First-principles data

formula; method; density [g/cm³]; mean distance to the nearest neighbour [Å]; lattice constant a [Å]; mean distance from the F site to its 6 nearest neighbours [Å]; lab value
lithium fluoride (LiF); DFT-PBEsol; 2.686; 2.001; 4.003; 2.001; density 2.63 g/cm³ (given as specific gravity), a = 4.02 Å (X-ray diffraction)